First-principles data

Q: What does r2SCAN+rVV10 give for Ba2BS6(001) surface (space group P2_1/c) (outermost layer Ba, subsurface S and S, from the bulk band edges)?
A: The E_vac − E_VBM is 4.97 eV.

Q: What does r2SCAN+U+rVV10 give for CsNiCl3(11-20) surface (space group P6_3/mmc) (outermost layer half a layer of CsNiCl, subsurface Cl, from the bulk band edges)?
A: The E_vac − E_VBM is 6.17 eV.

Q: What does r2SCAN+rVV10 give for C6H8KN5O2(100) surface (space group C2/c) (outermost layer H, subsurface H and H, from the bulk band edges)?
A: The E_vac − E_VBM is 5.97 eV.

Q: What does hybrid DFT (HSE06) give for Sb2Se3(20-1) surface (space group C2/m) (outermost layer SbSe, subsurface Se and Sb, from the bulk band edges)?
A: The E_vac − E_VBM is 4.86 eV.
Measurements on Sb2Se3 (orthorhombic, Pbnm setting, Pnma) find an ionisation energy of 5.13 eV ((100) face, XPS valence band edge and secondary electron cut-off).

Q: What does hybrid DFT (HSE06) give for the (001) surface of NbIrS4 (space group Pmn21) (ending in 2 S over 2 S and Nb2Ir2, from the bulk band edges)?
A: The E_vac − E_VBM is 6.18 eV.

Task: estimate the DFT (r2SCAN) result for the (0001) surface of Ba3Ta6Si4O26 (space group P-62m) (ending in Ba3O3 over 6 O, from the bulk band edges).
Answer: E_vac − E_VBM 3.70 eV

Task: estimate the r2SCAN+rVV10 result for BeBr2(110) surface (space group Ibam) (outermost layer Br, subsurface Br and 2 Be, from the bulk band edges).
Answer: E_vac − E_VBM 7.30 eV

Q: What does DFT (r2SCAN) give for ordered In0.25Al0.75As(100) surface (space group P-43m) (outermost layer In (out of InAl), subsurface 2 As, from the bulk band edges)?
A: The E_vac − E_VBM is 4.84 eV.

Q: What does hybrid DFT (HSE06) give for the (11-20) surface of CdAl4P4Se (space group R3m) (ending in CdAl4P4Se over CdAl4P4Se, from the bulk band edges)?
A: The E_vac − E_VBM is 6.02 eV.

Q: What does r2SCAN+rVV10 give for Y2SnTe4(100) surface (space group C2/m) (outermost layer half a layer of Sn, subsurface Te, from the bulk band edges)?
A: The E_vac − E_VBM is 4.60 eV.

Task: estimate the r2SCAN+U result for Ba2CoUO6(111) surface (space group Fm-3m) (outermost layer half a layer of Co, subsurface BaO3, from the bulk band edges).
Answer: E_vac − E_VBM 4.46 eV

Q: What does hybrid DFT (HSE06) give for Sr2InIrO6(001) surface (space group P2_1/c) (outermost layer 2 O, subsurface InIr, from the bulk band edges)?
A: The E_vac − E_VBM is 5.25 eV.